- ordered Mg0.75Zn0.25O (C2/m), Vac_O^{×} (site 3 of 4), calculated in a cell of 32 atoms: DD-r2SCANH calculated maximum gap around the Fermi energy 3.222 eV, calculated gap between the highest occupied and lowest unoccupied levels 3.222 eV
- Bi2CdMgCs2 (P-4m2), Cd_Mg^{×}, calculated in a cell of 24 atoms: HSE06 calculated maximum gap around the Fermi energy 0.275 eV, calculated gap between the highest occupied and lowest unoccupied levels 0.275 eV
- ordered Ge0.625Si0.375 (Amm2), Pb_Ge (site 3 of 4), 1 out of 20: HSE06 calculated maximum gap around the Fermi energy 0.619 eV, calculated gap between the highest occupied and lowest unoccupied levels 0.619 eV
- ordered Cd0.4Zn0.6Te (Cm): r²SCAN calculated maximum gap around the Fermi energy 1.431 eV, calculated gap between the highest occupied and lowest unoccupied levels 1.431 eV; vs experiment: Cd0.4Zn0.6Te (alloy, zincblende, F-43m): optical gap = 1.7 eV (film, direct, thermally evaporated, annealed at 400 C in Ar, UV-VIS-NIR spectroscopy)
- 2H-GaS: rev-vdW-DF2 calculated maximum gap around the Fermi energy 1.450 eV, calculated gap between the highest occupied and lowest unoccupied levels 1.450 eV; vs experiment: band gap = 2.53 eV (beta polytype, hexagonal, 300 K, photomodulated reflectance)
- scheelite-type WBaO4 (I4_1/a), Ge_W, with 25% germanium: LAK calculated maximum gap around the Fermi energy 4.196 eV, calculated gap between the highest occupied and lowest unoccupied levels 0.677 eV
- PbFrF3 (Pm-3m), In_Pb, 1 out of 7: DSH calculated maximum gap around the Fermi energy 2.929 eV, calculated gap between the highest occupied and lowest unoccupied levels 2.490 eV, total spin magnetic moment of the cell 1 Bohr magnetons, largest on-site spin moment 0.285 Bohr magnetons
- In2CdS2Se2 (C2): HSE06 calculated maximum gap around the Fermi energy 2.142 eV, calculated gap between the highest occupied and lowest unoccupied levels 2.142 eV; vs experiment: In2CdS2Se2 (phase not stated): band gap = 1.95 eV (298 K)
- Ga8NP7 (R3), Ga_P^{×} (site 3 of 3), calculated in a cell of 32 atoms: HSE06 calculated maximum gap around the Fermi energy 0.377 eV, calculated gap between the highest occupied and lowest unoccupied levels 0.377 eV
- wurtzite CdS (P6_3mc), Te_Cd, 1 out of 24: r2SCAN+D3(BJ)-ATM (remark: doubtful) calculated maximum gap around the Fermi energy 0.874 eV; vs experiment: undoped CdS (P63mc): band gap = 2.5 eV
- SnPbSSe (Pm): HSE06 calculated maximum gap around the Fermi energy 1.046 eV, calculated gap between the highest occupied and lowest unoccupied levels 1.046 eV
- rock-salt ZnO (Fm-3m), H substituting for O, 1 in 16: LMBJ calculated maximum gap around the Fermi energy 3.148 eV, calculated gap between the highest occupied and lowest unoccupied levels 0.000 eV; vs experiment: undoped ZnO (P63mc): band gap = 3.2 eV (300 K)